| crystal | symmetry | case | method | remark | result | experiment |
|---|---|---|---|---|---|---|
| Ga3PAsSb | P3m1 | cell parameters taken from Al3PAsSb | B3LYP | doubtful: the run may have ended in a false, metastable or unconverged electronic or spin state | calculated bandgap 0.33 eV | - |
| PbH3Br | Cmc2_1 | at p = 7.5 GPa | HSE06+D3 | - | unit-cell edge length a 6.694 Å; lattice parameter b 5.416 Å; c-axis length 8.062 Å; ρ 6.593 g/cm³; mean nearest-neighbour (NN) spacing 1.839 Å; shortest bond length from Br to its first coordination sphere 2.321 Å | - |
| O1-NiO2 | - | uniaxially strained by -3% along [0001] | mTASK | - | electron effective mass m* 1.02 m_e | - |
| Sn3MoSe8 | P3m1 | - | rev-vdW-DF2 | - | formation energy -0.29 eV atom⁻¹ | - |
| Cu7Ni | I4/mmm | - | RPA@r2SCAN | - | formation energy -0.01 eV atom⁻¹ | - |
| MnNa2F6 | P-31m | magnetic moments reversed on every other (11-20) plane | r2SCANh | - | mean atomic volume 12.2 Å3/atom | - |
| Cu4Au5Pd | Cmmm | - | DFT-r2SCAN | - | formation energy -0.09 eV atom⁻¹ | - |
| N | P-1 | - | r2SCAN-L | - | calculated smallest direct gap 7.208 eV | N2 (Pa-3): optical gap = 8.5 eV (film, 6 K, VUV absorption) |
| fluorite-type SiO2 | - | - | MACE-MPA-0 (machine-learned potential) | - | formation energy -1.82 eV atom⁻¹ | SiO2 (phase not stated): formation enthalpy = -217.7 kcal/mol (298 K, crystalline) |
| Y6N5F | C2/m | biaxially strained by +2% in the (001) plane | optB88-vdW | - | DOS within ~0.4 eV of EF 0.218 states/eV per atom | - |
| Pd3TeSe5 | R3 | - | r2SCAN+D3(BJ) | - | DOS within ~0.2 eV of EF 0.401 states/eV per atom | - |
| V5Se2S2 | C2/m | biaxially strained by +1.2% in the (001) plane | DFT-r2SCAN | - | d_max from S to its first coordination shell 2.496 Å; out-of-plane strain normal to (001) -0.785 % | - |
| Cu9Ni2Au | P4/mmm | - | r2SCAN-L | - | mean atomic volume 12.1 Å3/atom | - |
| InBi2S4Cl | C2/m | - | vdW-DF-cx | - | elastic-constant Debye temperature TD 257.2 K | - |
| ZnAuLaSb2 | P3m1 | cell parameters taken from LaAuZnAs2 | DFT-PBEsol | - | calculated bandgap 0.00 eV | - |
| NiTiSi2 | Pmmm | cell parameters taken from TiPtSi2 | AM05 | - | DOS within ~0.2 eV of EF 0.539 states/eV per atom; mean magnitude of the group velocity on the Fermi surface 4.009 10⁵ m/s; largest local magnetic moment (spin contribution) 0.000 Bohr magnetons | - |
| Ti6NiIn | Pm-3 | at 1.5 GPa | HISS | - | mean atomic volume 16.0 Å3/atom | - |
| rocksalt NpP | - | - | OFR2 | - | DOS within ~0.2 eV of EF 2.036 states/eV per atom; mean magnitude of the group velocity on the Fermi surface 1.124 10⁵ m/s; spin polarization P close to the Fermi level 83.33 %; largest local magnetic moment (spin contribution) 3.520 Bohr magnetons | ordered moment = 2.2 μB (for Np) |
| AlGa7S8 | P3m1 | biaxially strained by -1% in the (0001) plane | rVV10 | - | directionally averaged hole effective mass (harmonic mean) 0.437 m_e; strain energy 1.851 meV/atom; average in-plane stress (σxx + σyy)/2 (tensile > 0) -1.349 GPa | - |
| V8TaZr3 | R3m | - | SevenNet-0 (machine-learned potential) | - | bulk modulus B0 159 GPa | - |
| C8H5NiS5 | P2_1 | - | HISS | - | magnetic moment per atom 0.05 Bohr magnetons per atom | - |
| Zn2Ni4RuCoC2 | I4/mmm | - | DFT-HSE06 | - | C33 523.0 GPa; C44 97.36 GPa; ν (Hill average) 0.300; polycrystalline longitudinal sound velocity 6.540 km/s; shear sound speed (polycrystalline) 3.493 km/s; elastic-constant Debye temperature TD 527.1 K | - |
| AlCoMn | I4mm | cell parameters taken from MnCoGa | DFT-PBEsol | - | DOS within ~0.2 eV of EF 0.962 states/eV per atom; mean magnitude of the group velocity on the Fermi surface 2.121 10⁵ m/s; spin polarization P close to the Fermi level -43.54 %; largest local magnetic moment (spin contribution) 2.579 Bohr magnetons; magnetocrystalline anisotropy energy E_MCA (positive favors an easy axis) 0.111 meV/atom; Ku 1.471 MJ/m³ | - |
| BiPt2N3 | P2_1 | - | DFT (LDA) | doubtful: it includes the strain energy of another functional's geometry | formation energy 0.35 eV atom⁻¹ | - |
| gadolinium iron garnet (Fe5Gd3O12) | - | - | DFT-r2SCAN | - | ν (Hill average) 0.309; polycrystalline longitudinal sound velocity 6.376 km/s; shear sound speed (polycrystalline) 3.349 km/s; elastic-constant Debye temperature TD 483.9 K | Debye temperature = 491 K (from elastic constants) |
| Fe2Rb6O5 | Cm | - | DFT-PBEsol | - | formation energy -1.24 eV atom⁻¹ | - |
| KAu2P | I-42d | +0.75% biaxial strain in the (001) plane | DFT-r2SCAN | - | mean atomic volume 30.9 Å3/atom | - |
| AlNiLa2O6 | R-3 | magnetic moments reversed on every other (10-11) plane | HISS | - | calculated bandgap 2.93 eV | - |
| In3Au3Co3Cu | P3m1 | - | PBEsol+DMFT | - | largest local d moment surviving at long times in the paramagnet 0.884 Bohr magnetons; max. instantaneous d moment 1.609 Bohr magnetons; mass enhancement m*/m 2.127 | - |
| Pt2MoW | P4/mmm | - | DFT-PBEsol | - | elastic-constant Debye temperature TD 397.5 K | - |
| TeAsI | P21/m | -1.2% biaxial strain in the (100) plane | rev-vdW-DF2 | - | directionally averaged hole effective mass (harmonic mean) 0.441 m_e; strain energy 1.638 meV/atom; average in-plane stress (σxx + σyy)/2 (tensile > 0) -0.656 GPa | - |
| Ta3Nb4Co6 | R-3m | - | DFT-r2SCAN | - | mean atomic volume 14.1 Å3/atom | - |